{"formula": "La3Cu3Sb4", "sg": "I-43d, #220", "case": "P = 2 GPa", "xc": "DFT-HSE06", "calculated smallest direct gap [eV]": 0.639, "median optical transition energy E_med [eV]": 2.517}
{"formula": "SrMg2InGe", "sg": "I4mm", "xc": "DFT-PBEsol", "electronic density of states near the Fermi level (within about 0.2 eV) [states/eV per atom]": 0.277}
{"formula": "Ta5S8", "sg": "C2/m", "case": "at 6 GPa", "xc": "r2SCAN+D3(BJ)", "electronic density of states near the Fermi level (within about 0.4 eV) [states/eV per atom]": 0.297}
{"formula": "Sc3IrO6", "sg": "R-3, #148", "case": "+1% equibiaxial strain in (0001)", "xc": "DFT-r2SCAN", "volume [Å³ per atom]": 11.9}
{"formula": "ferberite (FeWO4)", "sg": "P2/c, #13", "case": "+1.5% equibiaxial strain in (001)", "xc": "DFT-PBEsol", "optical reflectivity at a wavelength of 589 nm [%]": 27.43, "real part of the complex refractive index at 589 nm": 3.091, "optical extinction coefficient at a wavelength of 589 nm": 0.551, "real part of the complex refractive index at 193 nm": 1.717, "optical extinction coefficient at a wavelength of 193 nm": 1.383, "experiment": "unstrained FeWO4 (ferberite, P2/c): refractive index 2.305 (single listed value for biaxial crystal)"}
{"formula": "La3RhCd3Sn2", "sg": "P-62m, #189", "case": "keeping the La3RhIn3Sn2 lattice", "xc": "BLYP", "electronic density of states near the Fermi level (within about 0.2 eV) [states/eV per atom]": 0.661}
{"formula": "InScN2", "sg": "Pmc21, #26", "case": "keeping the InGaN2 lattice", "xc": "DFT-r2SCAN", "directionally averaged hole effective mass (harmonic mean) [m0]": 1.449, "Hill shear modulus [GPa]": 34.49, "aggregate Young's modulus Y (VRH) [GPa]": 98.46, "Hill-averaged Poisson ratio": 0.427, "longitudinal acoustic velocity (polycrystalline average) [km/s]": 6.831}
{"formula": "LuC2", "sg": "C2/c, #15", "case": "keeping the GdC2 lattice", "xc": "HSE12s", "calculated E_gap [eV]": 0.00, "experiment": "unstrained LuC2 (I4/mmm): band gap 0 eV (a metal, no gap)"}
{"formula": "WCo2", "sg": "Fd-3m", "xc": "PBEsol+DMFT", "largest screened d-shell local moment in the paramagnetic phase [Bohr magnetons]": 0.330, "max. d-shell μ_inst [Bohr magnetons]": 1.516, "quasi-particle mass in units of the bare band mass": 1.435}
{"formula": "Fe5Ni7", "sg": "Cmmm", "xc": "DFT-PBEsol", "remark": "without LO-TO splitting", "ω_max(Γ) [cm⁻¹]": 301}
{"formula": "Ta5VCoSb", "sg": "Pmm2", "xc": "SevenNet-l3i5 (machine-learned potential)", "volume [Å³ per atom]": 17.1}
{"formula": "C18H8B2N4O4", "sg": "P-1", "case": "at 2 GPa", "xc": "CHGNet 0.3.0+D3(BJ) (machine-learned potential)", "lowest optical-branch frequency at the BZ center (negative for an imaginary mode) [cm⁻¹]": -41.10}
{"formula": "La4Y3AlO12", "sg": "P-1, #2", "case": "-2.4% equibiaxial strain in (100)", "xc": "GW (G0W0 from HSE06)", "calculated smallest direct gap [eV]": 6.887}
{"formula": "MnRh2Cu6", "sg": "C2/m", "xc": "SevenNet-0 (machine-learned potential)", "volume [Å³ per atom]": 12.7}
{"formula": "NaUO3", "sg": "Pm-3m", "xc": "TM", "formation enthalpy [eV/atom]": -2.84, "experiment": "NaUO3 (Pnma): formation enthalpy -1495 kJ/mol (give or take 0.021, at 298 K, by solution calorimetry)"}
{"formula": "GeH8", "sg": "I-4m2, #119", "case": "P = 1 GPa", "xc": "vdW-DF", "electron band mass [m0]": 1.15}
{"formula": "Mn2AlB2 MAB phase", "sg": "Cmmm, #65", "case": "uniaxial strain ε = +1% along [001]", "xc": "DFT-r2SCAN", "volume [Å³ per atom]": 9.0, "experiment": "unstrained Mn2AlB2 (Cmmm): volume 9.35 Å³/atom (diffraction)"}
{"formula": "Sr2Pd4As3Bi", "sg": "P-4m2, #115", "xc": "LAK", "remark": "doubtful: it includes the strain energy of another functional's geometry", "formation enthalpy [eV/atom]": -0.62}
{"formula": "MgCrF5", "sg": "C2/c", "case": "spins up-down-up-down", "xc": "WC", "magnetic moment per atom [μB/atom]": 0.00}
{"formula": "MgNiC2O6", "sg": "R-3", "xc": "DFT (LDA)", "largest atomic spin magnetic moment [Bohr magnetons]": 1.575}
{"formula": "WMoS4", "sg": "P-6m2, #187", "xc": "r2SCAN+D3(BJ)", "calculated smallest direct gap [eV]": 1.582, "experiment": "WMoS4 (alloy, P63/mmc): smallest direct gap 1.85 eV (photoluminescence)"}
{"formula": "Ag2Zn2AlGaS6", "sg": "P1, #1", "xc": "DFT-r2SCAN", "directionally averaged hole effective mass (harmonic mean) [m0]": 1.191, "Hill shear modulus [GPa]": 25.99, "aggregate Young's modulus Y (VRH) [GPa]": 69.58, "Hill-averaged Poisson ratio": 0.339, "longitudinal acoustic velocity (polycrystalline average) [km/s]": 5.017}
{"formula": "TiFe4Zn", "sg": "F-43m, #216", "xc": "mBEEF", "remark": "doubtful", "electronic density of states near the Fermi level (within about 0.2 eV) [states/eV per atom]": 0.544, "spin polarization around the Fermi energy [%]": -17.80, "largest atomic spin magnetic moment [Bohr magnetons]": 1.977}
{"formula": "Y2W", "sg": "I4/mmm", "case": "at 4 GPa", "xc": "HSE03", "volume [Å³ per atom]": 24.8}
{"formula": "ScPd5Al4", "sg": "P4/mmm", "xc": "PET-OMat-S (machine-learned potential)", "elastic constant C44 [GPa]": 66.56, "Hill-averaged Poisson ratio": 0.349, "longitudinal acoustic velocity (polycrystalline average) [km/s]": 5.153, "isotropic aggregate V_S [km/s]": 2.481, "θ_D from the mean sound velocity [K]": 334.9}
{"formula": "BaPd2Sb2", "sg": "I4/mmm", "case": "+3.6% uniaxial strain along [100]", "xc": "MS-B86bl", "volume [Å³ per atom]": 25.3}
{"formula": "SrZrSe3", "sg": "Pnma", "case": "+0.5% uniaxial strain along [001]", "xc": "HSE12s", "calculated E_gap [eV]": 0.86}
{"formula": "K4CuAgSbBi", "sg": "Cm, #8", "case": "uniaxial strain ε = +0.5% along [001]", "xc": "DFT-PBEsol", "calculated smallest direct gap [eV]": 1.204}
{"formula": "Cd6ZnS2Se5", "sg": "R3m", "case": "-2.4% biaxial strain in the (0001) plane", "xc": "DFT-r2SCAN", "ε_⊥ (normal to the (0001) plane) [%]": 2.070}
{"formula": "V2FeCo3", "sg": "C2, #5", "case": "+3% equibiaxial strain in (001)", "xc": "PET-OMat-S (machine-learned potential)", "volume [Å³ per atom]": 11.9}
{"formula": "Cu5PO4Te", "sg": "P4/nmm", "xc": "r2SCAN+D4", "volume [Å³ per atom]": 12.9}
{"formula": "TiSnS2Se2", "sg": "P-3m1, #164", "xc": "rev-vdW-DF2", "volume [Å³ per atom]": 22.9}